r2SCAN+rVV10 gives vulcanite copper monotelluride in Pmmn, orthorhombic a net moment of 0.00 μB/atom.
DFT (PBEsol) predicts that GaCo3Pr3 in Cmcm, orthorhombic (remark: 4f levels left out) has a calculated band gap of 0.00 eV.
hybrid DFT (HSE06) predicts that In2CuLiS4 in I-4, tetragonal has a calculated band gap of 2.00 eV.
DFT (r2SCAN) gives the IrZr3 (101) surface in I-42m, tetragonal a surface energy of 1.81 J/m2.
DFT (r2SCAN) predicts that the (312) surface of Cr2B in I4/mcm (no spin) has a surface energy of 3.79 J/m2.
hybrid DFT (HSE06) gives In2SrI8 in C2/m, monoclinic a calculated least direct gap of 2.73 eV and a calculated band gap with spin-orbit coupling of 2.43 eV.
Experimentally, InBO3 (R-3c) has a bulk modulus of 158 GPa (synchrotron powder XRD in a diamond anvil cell at room temperature). DFT (r2SCAN) predicts that calcite-type indium borate in R-3c, rhombohedral has a bulk modulus of 174 GPa.
r2SCAN+DMFT at 600 K with a fixed double counting, paramagnetic gives Zn5Ni6Y3 in Immm, orthorhombic a paramagnet's gap by DMFT of 0.0 eV, a mass enhancement by DMFT of 1.13, an instantaneous local moment by DMFT of 0.953 μB and a lasting local moment by DMFT of 0.06 μB.
DFT (r2SCAN) gives IrYGe2 in Immm, orthorhombic an energy to give off solid Y of 2.70 eV per Y atom.
DFT (PBEsol) predicts that the Ga6Cr2Zr3 (100) surface in Pmmn, orthorhombic has a work function of 4.28 eV.
G0W0@HSE06 predicts that V3K3O8 in P-3m1, trigonal has a least direct gap within one spin by G0W0 from HSE06 of 3.39 eV, a splitting of the conduction edge between the spins by G0W0 from HSE06 of 0.00 eV, a band gap by G0W0 from HSE06 of 3.38 eV and a splitting of the valence edge between the spins by G0W0 from HSE06 of 0.00 eV.
DFT (r2SCAN) gives Sn4Ni2Co in C2/m, monoclinic a volume of 17.6 Å³/atom.
hybrid DFT (HSE06) gives GaHg2CuS4 in I-4, tetragonal an energy of formation of -0.48 eV/atom.
r2SCAN+U gives CrCaF5 in C2/c, monoclinic a net moment of 0.00 μB/atom.
hybrid DFT (HSE06) predicts that Ti5Mn3Y3Ca5O24 in P1, triclinic has a calculated least direct gap of 2.74 eV.
In the lab, Nb5N6 (P63/mcm) shows a volume of 11.02 Å³/atom (diffraction). DFT (r2SCAN) predicts that Nb5N6 in P63/mcm, hexagonal has a volume of 11.1 Å³/atom.
r2SCAN+U gives CuPbF6 in P-1, triclinic a density of 5.84 g/cm³ and an energy above competing phases of -15 meV/atom.
r2SCAN+rVV10 gives Rh2BaGe4S6 in Pbca, orthorhombic a bulk modulus of 84 GPa.
DD-r2SCANH with spin-orbit coupling predicts that Sr2PbO4 in Pbam has an excess of the least direct gap over the band gap by DD-r2SCANH of 0.23 eV.
DFT (r2SCAN) gives the (0001) surface of Cs2Ca2TeO6 in R-3 a surface energy of 0.20 J/m2.
DFT (r2SCAN) gives the PdY3 (110) surface in Pnma, orthorhombic a surface energy of 1.12 J/m2.
r2SCAN+U gives Ni3Li4O3F4 in I4/mmm, tetragonal a calculated least direct gap of 3.71 eV.
hybrid DFT (HSE06) predicts that tetragonal potassium azide has a calculated band gap of 5.53 eV.
hybrid DFT (HSE06) gives SnGa2Te in I-42d, tetragonal a net moment of 0.00 μB/atom.
AFQMC on cohesion (with the RPA's size correction) gives cubic rubidium lead trichloride a cohesive energy by AFQMC of 3.32 eV per atom and a share of the cohesive energy that comes from correlation of 33 %.
Experimentally, SnAg2K2Se4 (monoclinic) has a band gap of 1.8 eV (single crystal). G0W0 with the Wannier-Mott model (from r2SCAN) gives SnAg2K2Se4 in P2/c, monoclinic (remark: with the binding by the Wannier-Mott model) a calculated optical gap by G0W0 and the Bethe-Salpeter equation of 2.06 eV and an energy of the lowest direct exciton by G0W0 and the Bethe-Salpeter equation of 2.06 eV.
DFT (r2SCAN) predicts that PaLi3S4 in P2/c, monoclinic has a net moment of 0.00 μB/atom.
HSEsol predicts that AlZnAsS in R3m, rhombohedral has a net moment of 0.00 μB/atom.
r2SCAN+rVV10 gives Ti3Nd2O8I2 in Pbcn, orthorhombic an energy of formation of -3.14 eV/atom.
derived from the RPA on the spins' coupling (on r2SCAN+U's orbitals) predicts that V4MgO8 in Imm2, orthorhombic has a lead of the best antiparallel order over parallel spins by the RPA of 9.5 meV per magnetic atom.
As measured, NiWO4 (P2/c) has a band gap of 2.97 eV (wolframite). PBEsol+DMFT at 600 K, paramagnetic predicts that monoclinic nickel tungstate has a largest instantaneous local moment along one axis by DMFT of 1.89 μB, a paramagnet's largest lasting local moment along one axis by DMFT of 1.85 μB and a gap of the paramagnet by DMFT of 3.22 eV.
hybrid DFT (HSE06) gives chalcopyrite CaGeN2 a calculated least direct gap of 4.00 eV and a calculated band gap with spin-orbit coupling of 4.00 eV.